Computed values

With PET-OMat-S (machine-learned potential), we obtain for orthorhombic Al1 As2 In2 N1 (Imm2, orthorhombic) a Hill-averaged shear modulus G_H of 22.57 GPa, a VRH-averaged elastic modulus E of 61.35 GPa, a Poisson's ratio from the Hill-averaged bulk and shear moduli of 0.359, a Vickers hardness H_V from an empirical formula of 3.408 GPa, a v_L (polycrystal) of 4.396 km s⁻¹ and a transverse elastic wave velocity in the polycrystal of 2.061 km s⁻¹.
Calculations on Y4ZnAl3 (P4/mmm) with DFT (r2SCAN) yield a D_calc of 4.487 g/cm3, an average nearest-neighbor distance of 3.106 Å, a lattice constant a of 5.081 Å, a c of 7.197 Å and a mean Al-site bond distance (CN = 8) of 3.118 Å.
Calculations on LuTlSe2 (R-3m) with DFT (LDA) yield an atomic volume of 25.7 Å^3/atom.
With hybrid DFT (HSE06), we obtain for tetragonal N2 Pb1 Sr1 (I-42d, tetragonal) an effective mass of electrons of 0.25 m_e.
Calculations on Pt2Al (Cmc21) (on the lattice of Ni2Al) with DFT-PBEsol yield a lowest q = 0 optical phonon frequency ν_opt (minus sign if imaginary) of 94.54 cm⁻¹.
Calculations on tetragonal thallium(I) fluoride (P4/nmm, tetragonal) (at 1 GPa) with r2SCAN+rVV10 yield a lattice constant a of 3.609 Å, a c of 6.027 Å, a D_calc of 9.453 g/cm3, an average nearest-neighbor distance of 2.418 Å, a d_min(F–first shell) of 2.418 Å and a maximum distance from F to its first-shell neighbors of 2.671 Å. Experimentally, TlF (P4/nmm) at ambient pressure has a = 3.783, c = 6.123 Å (diffraction). Experimentally, TlF (α) at ambient pressure has a density of 8.36 g/cm³.
Calculations on orthorhombic Pb3 Si3 Sn2 (Cmm2, orthorhombic) with DFT (r2SCAN) yield a θ_D from elastic constants of 204.5 K.
With PET-OMat-S+D3(BJ) (machine-learned potential), we obtain for trigonal Ag1 Cd1 La1 Sb2 (P3m1, trigonal) an atomic volume of 27.8 Å^3/atom.
Calculations on stannite Cu2CdGeSe4 (I-42m) (-3.6% biaxial strain in the (001) plane, other dimensions held) with DFT (r2SCAN) yield an average nearest-neighbor distance of 2.379 Å, a d_min(Se–first shell) of 2.347 Å and a maximum distance from Se to its first-shell neighbors of 2.590 Å.
With DFT (LDA), we obtain for LaSF (P-6m2) a theoretical energy gap of 1.49 eV. Experiment gives LaSF (tetragonal, PbFCl type, P4/nmm) an optical gap of 3.0 eV (diffuse reflectance).
With hybrid DFT (HSE06), we obtain for KCuF2 (I-42d) a D_calc of 3.565 g/cm3, an average nearest-neighbor distance of 2.226 Å, a lattice constant a of 6.138 Å, a c of 6.956 Å and a mean F-site bond distance (CN = 2) of 2.094 Å.
With DFT-PBEsol, we obtain for trigonal As1 In2 P1 (P3m1, trigonal) (fixed In2PSb cell) a theoretical energy gap of 0.00 eV.
Calculations on Cd5Se4Te (R3m) with PET-OMat-S (machine-learned potential) (remark: without LO-TO splitting) yield a top zone-centre optical mode of 184 cm⁻¹.
With SCAN, we obtain for hexagonal As1 Ba1 Li1 (P-6m2, hexagonal) an atomic volume of 27.3 Å^3/atom.
With TASK, we obtain for orthorhombic Mn1 O6 Pd2 Pt1 (Cmmm, orthorhombic) (biaxially strained by -0.75% in the (001) plane) a near-Fermi-level density of states (DOS, window half-width ≈ 0.2 eV) of 0.271 states/eV per atom, a near-E_F spin polarization of 16.51 % and a largest atomic spin magnetic moment of 4.454 Bohr magnetons.
With PET-OMat-S (machine-learned potential), we obtain for tetragonal Mo2 Pt1 Ti2 (I4/mmm, tetragonal) an atomic volume of 15.8 Å^3/atom.
Calculations on triclinic Al2 Mn1 S2 Se2 (P1, triclinic) with TPSS (remark: doubtful: it includes the strain energy of another functional's geometry) yield a heat of formation of -0.88 eV/atom.
With r2SCAN+SOC, we obtain for orthorhombic Al2 Ir1 (Immm, orthorhombic) a near-Fermi-level density of states (DOS, window half-width ≈ 0.2 eV) of 0.171 states/eV per atom and an avg. Fermi velocity v_F of 8.177 10⁵ m/s.
Calculations on rhombohedral Al1 S1 Si1 (R-3m, rhombohedral) ((0001) biaxial strain, ε_∥ = +1.5%, ε_⊥ = 0) with MACE-MPA-0+D3(BJ) (machine-learned potential) yield an E_strained − E_unstrained of 4.474 meV per atom and an average in-plane stress (tensile positive) of 2.278 GPa.
Calculations on tetragonal Ag4 Sb1 Sn1 (P4/mmm, tetragonal) (biaxially strained by +1.5% in the (110) plane) with DFT (LDA) (remark: doubtful) yield an E_strained − E_unstrained of 4.205 meV per atom.
Calculations on BaPtZn2Si (I4mm) with DFT (r2SCAN) (remark: without LO-TO splitting) yield a top zone-centre optical mode of 300 cm⁻¹.
Calculations on rhombohedral B1 Br2 Cd2 O3 Rb1 (R32, rhombohedral) (fixed RbZn2BO3Br2 cell) with hybrid DFT (HSE06) yield a theoretical energy gap of 4.05 eV.
With SevenNet-0 (machine-learned potential), we obtain for CsNaHgS2 (I-4m2) an atomic volume of 29.0 Å^3/atom.
With optB86b-vdW, we obtain for SbAlSe3 (R3m) a heat of formation of -0.53 eV/atom.